Simulation summary

r²SCAN+rVV10 run on cubic AlNi₂Si (Fm3̄m, cubic), at the lattice parameters of Ru₂AlSi finished: D(E) averaged from about 0.2 eV below to about 0.2 eV above EF = 0.320 states/eV per atom, average Fermi velocity = 7.728 10⁵ m/s, highest spin moment of any atom = 0.000 μB
r2SCAN meta-GGA run on In3Al2PSb4 (R3m), +2% biaxial strain in the (0001) plane finished: lowest optical-branch frequency at the BZ center (negative for an imaginary mode) = 29.31 cm⁻¹
AM05+U run on trigonal Mn₃Mg₃Se₄Te₂ (P3m1, trigonal), (0001) in-plane biaxial strain of +3% (remark: not the ground state) finished: magnetization M = 1.2 Bohr magnetons per atom
HISS run on orthorhombic LaGaO3 (Pnma), +1.5% biaxial strain in the (001) plane, other dimensions held finished: theoretical Eg (direct) = 6.219 eV; vs expt.: unstrained LaGaO3 (orthorhombic perovskite, Pnma): band gap = 4.4 eV
DFT-LDA run on cubic Mg₃Ca (Fm3̄m, cubic) finished: D(E) averaged from about 0.2 eV below to about 0.2 eV above EF = 0.580 states/eV per atom, average Fermi velocity = 6.069 10⁵ m/s
r2SCAN meta-GGA run on tetragonal InZnZr₂ (I4/mmm, tetragonal) finished: heat of formation = -0.3 eV per atom
HSE06 hybrid DFT run on AgZnAsS4 (I-4) finished: theoretical Eg = 2.6 eV
r2SCAN meta-GGA run on tetragonal HgAg₂GeTe₄ (I4̄2m, tetragonal) finished: cell volume per atom = 32 Å^3/atom
DFT (PBEsol) run on trigonal MoNbTa₄C₃ (P3m1, trigonal) finished: G_VRH = 142.1 GPa, Young's modulus (Voigt–Reuss–Hill average) = 362.1 GPa, c11 = 488.9 GPa, c12 = 160.0 GPa, c13 = 150.8 GPa, c33 = 501.7 GPa
SevenNet-l3i5 (machine-learned potential) run on rhombohedral RhAg₂RbF₆ (R3̄, rhombohedral) (remark: without LO-TO splitting) finished: maximum zone-center phonon frequency (no LO-TO splitting) = 456 cm⁻¹
DFT-LDA run on tetragonal Ge₂Sn (I4̄m2, tetragonal) finished: cell volume per atom = 25 Å^3/atom
r²SCAN+SOC run on tetragonal Ca₂Sb (P4/nmm, tetragonal) finished: cell volume per atom = 31 Å^3/atom; vs expt.: Ca2Sb (I4mm): volume = 30.04 Å³/atom (diffraction)